First-principles data

With r²SCAN shifted to the HSE06 gap + spin-orbit coupling, we obtain for Bi1 Mg1 Na1 (P4/nmm) a computed onset above band gap of 0.27 eV, an onset of direct absorption at 10 per μm of 1.65 eV, a direct absorption at 589 nm of 18 per μm and an efficiency of an ideal solar cell 0.5 μm thick by direct absorption of 1.1 %.
With r2SCAN, we obtain for F3 Hg1 K1 (Pm-3m) a nearest neighbours (Hg–F) of 2.26 Å and a nearest neighbours (K–F) of 3.19 Å.
With r2SCAN, we obtain for C1 In1 Sc1 Y2 (P4/mmm) a permittivity at 633 nm (ε1) of 13 and a permittivity at 633 nm (ε2) of 19.
With r²SCAN+rVV10, we obtain for Ag1 Cs2 S4 Ta1 (Fddd) a band centre from the valence band top (filled shells, S 3p) of -1.98 eV.
Calculations on Mn1 Pt9 Sc2 (P4/mmm) with r2SCAN yield a bulk modulus of 220 GPa.
With HSE06, we obtain for Hg3 Te4 Tl2 (C2/c) a computed band gap of 1.31 eV. Experimentally, it has an optical gap of 0.9 eV (at an unstated temperature).
Calculations on Ge1 Pt1 V2 (P4/mmm) with r2SCAN yield an absorption of a small sphere in water (400 to 700 nm) of 13 μm²/μm³ and an absorption of a small sphere in water (700 to 1350 nm) of 4.8 μm²/μm³.
Calculations on La1 Pt4 Sn12 (Im-3) with r2SCAN yield an electrons per atom (filled shells, La 5d) of 2.1, a band centre from the Fermi level (filled shells, La 5d) of -2.28 eV, an electrons per atom (filled shells, La 4f) of 0.2, a band centre from the Fermi level (filled shells, La 4f) of -1.09 eV, an electrons per atom (filled shells, Pt 5d) of 9.0 and a band centre from the Fermi level (filled shells, Pt 5d) of -3.67 eV.
Calculations on the 121Sb Mössbauer spectrum of Zr2Sb2S7 (Imm2) with r²SCAN+rVV10 yield an isomer shift against InSb (Sb) of -4.54 mm/s, a quadrupole coupling (Sb) of 9.53 mm/s, a field gradient Vzz (Sb) of -21.7 ×10²¹ V/m² and a field gradient's asymmetry (Sb) of 0.48.
With r²SCAN+rVV10 shifted to the HSE06 gap, we obtain for Cs1 Rb1 Se3 Sn1 (C2/m) a computed onset above band gap of 0.05 eV, an onset of direct absorption at 10 per μm of 3.19 eV, a direct absorption at 589 nm of 0.00 per μm and an efficiency of an ideal solar cell 0.5 μm thick by direct absorption of 7.7 %.
With r2SCAN, we obtain for In1 Ru2 Sc8 (Imm2) a permittivity at 633 nm (ε1) of 5.3 and a permittivity at 633 nm (ε2) of 22.
With r²SCAN+U, we obtain for RbNiRu2O8 (C2/m) a nearest neighbours (Ru–O) of 1.73 Å, a nearest neighbours (Ni–O) of 1.97 Å and a nearest neighbours (Rb–O) of 2.94 Å.
With r2SCAN, we obtain for In1 Sc6 Sn1 (P4/mmm) a field gradient Vzz (In) of -0.13 ×10²¹ V/m², a field gradient's asymmetry (In) of 0.00, a quadrupole coupling size (In) of 2.44 MHz, a highest NQR line (In) of 0.406 MHz, a field gradient Vzz (Sn) of -0.48 ×10²¹ V/m² and a field gradient's asymmetry (Sn) of 0.00.
With r2SCAN, we obtain for Fe1 Rh3 Zn2 (P4/mmm) a largest spin moment within a sphere of 3.45 μB.
With r2SCAN, we obtain for As1 Na2 S3 (C2/m) a mean electron mass of 0.99 m_e.
Calculations on Ac1 Na1 O8 W2 (I-4) with r2SCAN yield an electrons per atom (filled shells, O 2p) of 4.8 and a band centre from the valence band top (filled shells, O 2p) of -1.86 eV.
Calculations on Ca5Ni2 (C2/c) with r2SCAN yield a mean Bader basin volume (Ca) of 19.4 Å³ and a mean Bader basin volume (Ni) of 52.0 Å³.
Calculations on Ag3 Ga2 In1 (Pmmn) with r2SCAN yield a unscreened plasma energy of free electrons of 6.87 eV, a least unscreened plasma energy over polarisations of 6.28 eV, a lowest plasmon of 10.81 eV, a plasmonic quality −ε1/ε2 at 633 nm of 0.73, a sunlight absorbed by an opaque piece of 23 % and a daylight through a 10 nm film of 16 %.
Calculations on Ag1 Ru1 Sc4 (P4/mmm) with r2SCAN yield a Curie Weiss temperature of 193 K.
Calculations on Fe2 N1 Ta4 (Fd-3m) with r2SCAN yield a states at Fermi level with spin-orbit coupling of 0.46 per eV per atom and a cohesive energy with spin-orbit coupling of 6.83 eV/atom.
Calculations on Al1 Bi3 Hf2 (P-4m2) with r2SCAN yield an interband ε2 (3 eV) of 22 and an interband ε2 (5 eV) of 11.
Calculations on half-Heusler YAuSn with r2SCAN yield an elastic constant (C11) of 143 GPa, an elastic constant (C12) of 61.9 GPa and an elastic constant (C44) of 49.6 GPa.
Calculations on TaRuRh2 (P4/mmm) with r2SCAN yield a mean Bader charge (Ta) of 1.54 e, a mean Bader charge (Ru) of -0.37 e and a mean Bader charge (Rh) of -0.58 e.
Calculations on MgWB4 (Immm) with r2SCAN yield a permittivity at 633 nm (ε1) of -2.0 and a permittivity at 633 nm (ε2) of 9.5.